r2SCAN run on MnNi3H4 (Pm-3m) finished: highest magnetic moment on any atom = 3.13 μ_B, saturation magnetization = 0.00 T, absolute spin polarisation at the Fermi level = 0.0 %, energy advantage of parallel spin alignment over the best alternative arrangement = -58 meV per magnetic atom
HSE06 run on IrSeBr (C2/m) finished: theoretical direct gap E_g^dir = 1.80 eV
r2SCAN run on Ba2Fe5O10 (R-3m) finished: net magnetic moment μ = 0.6 μB per atom
r2SCAN run on KFeCoAs2 (P2_1/m) finished: net magnetic moment μ = 0.0 μB per atom
r2SCAN run on CsFeNbSe4 (I-4) finished: net magnetic moment μ = 0.0 μB per atom
r2SCAN+rVV10 run on RbNbTe3 (Pnna) finished: E_form = -0.7 eV/atom
r2SCAN run on ScNi4B (P6/mmm) finished: density = 7.03 g/cm^3, decomposition energy (negative if stable) = 12 meV/atom, crystal binding energy relative to isolated atoms = 5.25 eV/atom, N(E_F) = 0.42 per eV per atom
r2SCAN+rVV10 run on LuBiO2Cl2 (Amm2) finished: E_form = -2.4 eV/atom
r2SCAN run on Sr2FeRuO6 (C2/m) finished: volume = 12 Å^3/atom
PBE run on Be2MnN2 (C2/c) finished: theoretical direct gap E_g^dir = 0.90 eV
r2SCAN+U+V (U and V by linear response) run on CuCl2 (I-42d), element: Cu finished: r2SCAN+U+V max. site moment = 0.69 μ_B
r2SCAN+rVV10 run on MgCd2MnTe4 (Pmn21) finished: theoretical direct gap E_g^dir = 1.89 eV
PBE run on α-V3S finished: volume = 13 Å^3/atom [measured: volume = 12.86 Å³/atom (diffraction)]
PBE run on Cs3AuTe (P4/nmm) finished: net magnetic moment μ = 0.0 μB per atom
r2SCAN run on Fe3Pt (I4/mmm) finished: E_form = -0.2 eV/atom
the learned potential PET-MAD, at its own relaxed structure and not DFT's run on SrMgTiO4 (Pnma) finished: MLIP-relaxed volume = 12.59 Å^3/atom, MLIP formation energy (MLIP-relaxed structures) = -3.142 eV/atom, energy relative to competing phases from a machine-learning potential at its own optimized geometries = 193 meV/atom
PBE+D3 run on NbBr4 (C2/m) finished: density = 4.77 g/cm^3 [measured: NbBr4 (phase not stated): density = 4.72 g/cm³]
r2SCAN0 run on RbLi2F3 (I4/mmm) finished: net magnetic moment μ = 0.0 μB per atom
r2SCAN run on U2Co5B4 (Fmmm) finished: highest magnetic moment on any atom = 1.11 μ_B, saturation magnetization = 0.41 T, absolute spin polarisation at the Fermi level = 45 %, energy advantage of parallel spin alignment over the best alternative arrangement = 11 meV per magnetic atom
PBE run on Zr3W2Ir3 (P6_3/mcm) finished: net magnetic moment μ = 0.0 μB per atom
r2SCAN+rVV10 run on AgLuF4 (I4_1/amd) finished: density = 7.38 g/cm^3, crystal binding energy relative to isolated atoms = 5.18 eV/atom
the Hubbard-I limit (on PBEsol, with multiplets scaled to measurement) run on xenotime-type EuAsO4 finished: energy to transfer an electron from the filled bands into the 4f shell = 3.6 eV, rare-earth valence (Hubbard-I) = 3
r2SCAN run on K2PtAs2 (Cmcm) finished: net magnetic moment μ = 0.0 μB per atom
r2SCAN run on SmMg16Al12 (I-43m) finished: E_form = -0.1 eV/atom